ordered Ba₀.₈₇₅Ca₀.₁₂₅W₂O₆ (space group C2/m, no. 12) was studied in r²SCAN+U (remark: the magnetic order is undecided), where its largest local moment equals 0.46 Bohr magnetons, its μ0M equals 0.17 T and its energy gain of the FM state over the most stable alternative spin configuration equals 0.0 meV per magnetic atom. ordered Sr₀.₂₅Ca₀.₇₅V₃O₈ (space group C2/m, no. 12) was studied in HSE06 hybrid DFT (remark: the magnetic order is undecided), where its largest local moment equals 0.77 Bohr magnetons, its μ0M equals 0.07 T and its energy gain of the FM state over the most stable alternative spin configuration equals 0.0 meV per magnetic atom. Within r²SCAN+rVV10, PdIn₃₁Te₁₆Se₃₂ (space group P1, no. 1) (remark: the magnetic order is undecided) is found to have a largest local moment of 0.37 Bohr magnetons, a μ0M of 0.00 T and an energy gain of the FM state over the most stable alternative spin configuration of -1 meV per magnetic atom. Within r2SCAN meta-GGA, Fe₈Al₂Si (space group R3̄m, no. 166) is found to have a largest local moment of 2.65 Bohr magnetons, a μ0M of 1.68 T, a magnitude of the spin polarisation P at the Fermi energy of 42 % and an energy gain of the FM state over the most stable alternative spin configuration of 28 meV per magnetic atom. Ba7PbW16O48 (space group C2/m) was studied in r²SCAN+U (remark: the magnetic order is undecided), where its largest local moment equals 0.46 Bohr magnetons, its μ0M equals 0.17 T and its energy gain of the FM state over the most stable alternative spin configuration equals 0.0 meV per magnetic atom. Within r2SCAN meta-GGA, CsCo₃O₆ (space group C2/m, no. 12) is found to have a largest local moment of 0.89 Bohr magnetons, a μ0M of 0.00 T and an energy gain of the FM state over the most stable alternative spin configuration of -30 meV per magnetic atom. Within r²SCAN+U, ordered Ba₁.₇₅Ca₀.₂₅Ti₅O₉ (space group P1, no. 1) is found to have a largest local moment of 0.70 Bohr magnetons, a μ0M of 0.06 T and an energy gain of the FM state over the most stable alternative spin configuration of -45 meV per magnetic atom. Within r2SCAN meta-GGA, Na6TlSr18Ru5O36 (space group P-3) (remark: the magnetic order is undecided) is found to have a largest local moment of 1.57 Bohr magnetons, a μ0M of 0.06 T and an energy gain of the FM state over the most stable alternative spin configuration of -6 meV per magnetic atom. MnFe7 (space group I4/mmm) was studied in r2SCAN meta-GGA, where its largest local moment equals 3.46 Bohr magnetons, its μ0M equals 2.68 T, its magnitude of the spin polarisation P at the Fermi energy equals 60 % and its energy gain of the FM state over the most stable alternative spin configuration equals 18 meV per magnetic atom. Measurements on HoVO3 (Pnma) find an ordered moment of 6.9 μB (single crystal, for Ho, 6 K, single-crystal neutron diffraction). Within r²SCAN+rVV10, HoVO3 (space group Pnma) (remark: 4f moments left out) is found to have a largest local moment of 1.49 Bohr magnetons. Co₄B₃ (space group C2/c, no. 15) was studied in r2SCAN meta-GGA, where its largest local moment equals 1.26 Bohr magnetons, its μ0M equals 0.00 T, its magnitude of the spin polarisation P at the Fermi energy equals 0.00 % and its energy gain of the FM state over the most stable alternative spin configuration equals -13 meV per magnetic atom. In experiments on Ba2MnWO6 (Fm-3m), the ordered moment is 4.5 μB (for Mn, give or take 0.1, at 2 K, by neutron diffraction, on a powder). double perovskite barium manganese tungstate (space group Fm3̄m, no. 225) was studied in r²SCAN+U, where its largest local moment equals 4.24 Bohr magnetons, its μ0M equals 0.00 T and its energy gain of the FM state over the most stable alternative spin configuration equals -8 meV per magnetic atom. SnVO₄ (space group Cmmm, no. 65) was studied in r2SCAN meta-GGA, where its largest local moment equals 0.82 Bohr magnetons, its μ0M equals 0.18 T and its energy gain of the FM state over the most stable alternative spin configuration equals 2 meV per magnetic atom. ZrNiGe₂ (space group P4/nmm, no. 129) was studied in r2SCAN meta-GGA (remark: the magnetic order is undecided), where its largest local moment equals 0.51 Bohr magnetons, its μ0M equals 0.11 T, its magnitude of the spin polarisation P at the Fermi energy equals 10 % and its energy gain of the FM state over the most stable alternative spin configuration equals 0.0 meV per magnetic atom. Within r²SCAN+U, Fe₂TiO₅ (iron(III) titanate) (space group Cmcm, no. 63) is found to have a largest local moment of 3.90 Bohr magnetons, a μ0M of 0.00 T and an energy gain of the FM state over the most stable alternative spin configuration of -116 meV per magnetic atom. Within r2SCAN meta-GGA, ThFe₂Co₃ (space group Cmmm, no. 65) is found to have a largest local moment of 2.75 Bohr magnetons, a μ0M of 1.18 T, a magnitude of the spin polarisation P at the Fermi energy of 62 % and an energy gain of the FM state over the most stable alternative spin configuration of 62 meV per magnetic atom.